MnCu4ZnInGa (space group P4/mmm)
functional: PBEsol
density of states within about 0.2 eV of the Fermi level: 0.361 states/eV per atom
spin polarisation near the Fermi level: -20.65 %
largest spin moment on one atom: 3.316 μB

Ga3BP4 (space group Amm2)
functional: GFN1-xTB (tight binding)
bulk modulus: 83 GPa

Mn6ZnSnN2 (space group P4/mmm), on the lattice of Mn6ZnGeN2
functional: r2SCAN
magnetic moment: 2.0 μB per atom

V2MoS4Se2 (space group P3m1)
functional: r2SCAN+rVV10
density of states within about 0.2 eV of the Fermi level: 0.203 states/eV per atom
spin polarisation near the Fermi level: -43.20 %
largest spin moment on one atom: 1.041 μB

NaCuCoTeSe (space group P3m1)
functional: PBEsol
density of states within about 0.4 eV of the Fermi level: 0.836 states/eV per atom
spin polarisation near the Fermi level: -43.07 %

Hf3Br2Cl4 (space group P3m1), -0.75% biaxial strain in the (0001) plane
functional: HSE06+D3
strain normal to the (0001) plane: 0.308 %

C11H17NO3 (space group P1)
functional: rVV10
remark: doubtful: the cell isn't fully relaxed
formation energy: -0.3 eV per atom

LaCuAuGa2 (space group I-4m2)
functional: vdW-DF-cx
density of states within about 0.2 eV of the Fermi level: 0.577 states/eV per atom

CaCu2O3 (space group Pmmn), -1.5% uniaxial strain along [100]
functional: SG4
computed band gap: 0.0 eV

CdCoAl4O8 (space group F-43m)
functional: B1WC
computed band gap: 4.0 eV

Hf2SnSSe5 (space group P3m1)
functional: r2SCAN+D3(BJ)
formation energy: -1.2 eV per atom

PbCdTe2 (space group P3m1)
functional: PBEsol
lowest optical phonon at the zone centre (negative if imaginary): 13.03 cm⁻¹

Sc2Ge2S7 (space group C2/m)
functional: HSE06
computed smallest direct gap: 1.989 eV

iridium monosilicide (IrSi) (space group Pmmn), on the lattice of NiSi
functional: HSE06
density of states within about 0.2 eV of the Fermi level: 0.495 states/eV per atom

Ti6W5Al (space group Immm)
functional: r2SCAN
density: 10.66 g/cm³
mean distance to the nearest neighbour: 2.677 Å
lattice constant a: 4.547 Å
lattice constant b: 6.321 Å
lattice constant c: 13.37 Å
mean distance from the Al site to its 8 nearest neighbours: 2.812 Å

Ta4Sb2AsP (space group P-3m1), on the lattice of Hf4Sb2AsP
functional: r2SCAN
mean distance to the nearest neighbour: 2.657 Å
mean distance from the Ta site to its first shell of neighbours: 2.694 Å

W5Ta (space group P4/mmm), +2% biaxial strain in the (001) plane
functional: PBEsol
density of states within about 0.2 eV of the Fermi level: 0.391 states/eV per atom
energy relative to the unstrained cell: 19.98 meV/atom
mean in-plane stress, positive in tension: 9.951 GPa

Hf2GaN (space group R-3m), -1.5% uniaxial strain along [11-20]
functional: optB88-vdW
density of states within about 0.2 eV of the Fermi level: 0.342 states/eV per atom
mean Fermi velocity: 5.115 10⁵ m/s

Sc2C (space group P-3m1), at 16 GPa
functional: r2SCAN
density of states within about 0.2 eV of the Fermi level: 0.659 states/eV per atom
mean Fermi velocity: 2.170 10⁵ m/s

B4P2BiSb (space group P3m1)
functional: PBEsol
formation energy: 0.3 eV per atom

Ag2Cu2O3 (space group I41/amd)
functional: r2SCAN
remark: doubtful
magnetic moment: 0.3 μB per atom

CaAg2Ge2 (space group I4/mmm)
functional: LDA
density of states within about 0.2 eV of the Fermi level: 0.298 states/eV per atom

Ga2TeSe (space group Ima2), +1.5% biaxial strain in the (001) plane
functional: GW (G₀W₀@HSE06)
computed smallest direct gap: 0.722 eV
measured: GaTe0.5Se0.5 (alloy, monoclinic, C2/m): band gap 1.8 eV (nanostructure, photoluminescence)

Lu6PtIn2 (space group P-62m)
functional: r2SCAN
formation energy: -0.6 eV per atom